DFT results

| Formula | Symmetry | Functional | Result | experimental value |
|---|---|---|---|---|
| ZnGa14Sn | P4/mmm | DFT-r2SCAN | width of hyperbolic range 0.00 eV; mean interband ε2 from 800 to 2500 nm 67 | - |
| BiZn2VO6 | No. 2 | DFT-HSE06 | theoretical least direct gap 4.07 eV; theoretical band gap with spin-orbit coupling 3.99 eV; theoretical least direct gap with spin-orbit coupling 4.01 eV | band gap = 2.4 eV (powder, diffuse reflectance) |